First-principles data

[HSE06 hybrid DFT] Sc3Ru2Ga (P4/mmm, No. 123): V/N = 17 A^3/atom
[r2SCAN meta-GGA] Fe2AlB2 MAB phase: wavenumber of the lowest-lying optical phonon at the Brillouin zone centre (negative if imaginary) = 219.2 cm⁻¹
[rev-vdW-DF2] Hf2TiS3 (P-62c) (remark: doubtful: it includes the strain energy of another functional's geometry): ΔEf = -1.7 eV per atom
[GGA-PBEsol] MgTaRh2 (P4/mmm): second-order elastic constant C13 = 119.1 GPa, second-order elastic constant C33 = 170.4 GPa, second-order elastic constant C44 = 79.44 GPa, Poisson's ratio from the Hill-averaged bulk and shear moduli = 0.319, longitudinal sound velocity vl (polycrystalline) = 4.362 km s⁻¹, polycrystalline transverse sound velocity = 2.249 km s⁻¹
[r2SCAN meta-GGA] Hf2NiAg (Fm-3m, No. 225): mass density = 12.28 g/cm^3, mean nearest-neighbor separation = 2.843 Å, unit-cell parameter a = 6.567 Å, average distance from the Hf site to its 8 nearest neighbors = 2.843 Å
[r2SCAN meta-GGA] NbCo2B2 (Fmmm, No. 69): electronic density of states near the Fermi level (within about 0.4 eV) = 0.552 states/eV per atom
[GGA-PBEsol] RbCdYF6 (P312, No. 149): compression modulus = 25 GPa
[HSE06 hybrid DFT] Pb4SnTe5 (R-3m, No. 166), (0001) in-plane biaxial strain of -1%: calculated direct band gap = 0.946 eV [measured: Pb0.8Sn0.2Te (alloy, Fm-3m): band gap = 0.21 eV (300 K, p-type, electrolyte contact, near-surface region, capacitance-voltage extrapolation)]
[MACE-MPA-0 (machine-learned potential)] ordered PrMn2Si1.5Ge0.5 (Amm2, No. 38): compression modulus = 90 GPa
[BEEF-vdW] W5VN6 (P-6m2, No. 187): calculated band gap = 0.0 eV
[HSE06 hybrid DFT] Ir2ZnAl (P4/mmm, No. 123): second-order elastic constant C33 = 369.7 GPa, second-order elastic constant C44 = 140.9 GPa, Poisson's ratio from the Hill-averaged bulk and shear moduli = 0.273, longitudinal sound velocity vl (polycrystalline) = 5.282 km s⁻¹, polycrystalline transverse sound velocity = 2.951 km s⁻¹, elastic Debye temperature θD = 411.7 K
[GGA-PBEsol] FeSi2 (I4/mcm) (remark: not the ground state; without LO-TO splitting): ω_max(Γ) = 434 cm⁻¹
[DFT-LDA] BaAgGaSn2 (I-4m2, No. 119): electronic density of states near the Fermi level (within about 0.2 eV) = 0.313 states/eV per atom
[optB88-vdW] Ba3As2Sb (P-62m, No. 189): V/N = 39 A^3/atom
[HISS] ordered Rb2Sn0.5Ge1.5SbBi (Cm, No. 8): calculated band gap = 0.4 eV
[HSE06 hybrid DFT] W4AlC (I422) (remark: doubtful: the cell and its end members may not have kept one structure): mixing enthalpy with respect to I4/mcm W2Al and I4/mcm W2C = 192.5 meV atom⁻¹
[DFT-LDA] Cd2InSbO6 (R3, No. 146): V/N = 12 A^3/atom
[r2SCAN meta-GGA] RbNaMgO2 (C2/c), +3% biaxial strain in the (001) plane: wavenumber of the lowest-lying optical phonon at the Brillouin zone centre (negative if imaginary) = 51.37 cm⁻¹, direction-averaged optical dielectric constant = 2.824, mean long-wavelength refractive index = 1.680
[TPSSh] CdI2-type HfSe2, +1% [0001] uniaxial strain: calculated direct band gap = 2.075 eV [measured: unstrained HfSe2 (1T, P-3m1): smallest direct gap = 2.02 eV (reflectivity)]
[HSE06 hybrid DFT] Li2Sr2PBi (P-6m2): calculated band gap = 1.4 eV
[r2SCAN meta-GGA] AgSnF6 (P-1), -1.5% biaxial strain in the (001) plane (remark: doubtful: two programs disagree under PBEsol): unit-cell parameter a = 5.085 Å, lattice constant b = 5.089 Å [measured: AgSnF6 (P-1): a = 5.204, b = 5.253, c = 5.632 Å (powder, on the paper's own axes)]
[SevenNet-0 (machine-learned potential)] ordered CaCuSi0.5Ge0.5 (P-6m2, No. 187): V/N = 21 A^3/atom
[r2SCAN meta-GGA] Rb2AuBi (Cmcm, No. 63): wavenumber of the lowest-lying optical phonon at the Brillouin zone centre (negative if imaginary) = 24.59 cm⁻¹
[HSE06 hybrid DFT] ordered MgPbS0.5Se1.5 (P3m1, No. 156): calculated direct band gap = 2.232 eV
[r2SCAN meta-GGA] Ca2AuAl7 (P-4m2, No. 115): V/N = 20 A^3/atom
[r2SCAN meta-GGA] Sc2GaP (Cmcm, No. 63): mass density = 4.065 g/cm^3, mean nearest-neighbor separation = 2.552 Å, unit-cell parameter a = 3.854 Å, lattice constant b = 21.04 Å, unit cell dimension c = 3.840 Å, d_avg (Sc site to first-shell neighbours) = 2.787 Å
[HSE06 hybrid DFT] Pd9Mg2Zn (P-3m1, No. 164): calculated band gap = 0.0 eV
[optB88-vdW] Si4GeC3 (P-43m, No. 215), (001) in-plane biaxial strain of -0.8%: wavenumber of the lowest-lying optical phonon at the Brillouin zone centre (negative if imaginary) = 216.4 cm⁻¹
[SevenNet-l3i5 (machine-learned potential)] Al2Si2O7 (C2/m, No. 12): V/N = 10 A^3/atom
[SCAN+rVV10] CsRb2InBr4 (P2/m, No. 10): V/N = 41 A^3/atom
[PET-OMat-S (machine-learned potential)] ordered Ta1.5Nb0.5VC3 (P4mm, No. 99): V/N = 11 A^3/atom
[r2SCAN meta-GGA] Zn3Se2Te (P3m1, No. 156): wavenumber of the lowest-lying optical phonon at the Brillouin zone centre (negative if imaginary) = 43.52 cm⁻¹, average lattice thermal conductivity at 300 K = 11.91 W/(m·K), lattice thermal conductivity κ⊥ (normal to c) at 300 K = 12.33 W/(m·K), κL,c(300 K) = 11.07 W/(m·K), average lattice thermal conductivity of the isotopically pure crystal at 300 K = 12.49 W/(m·K)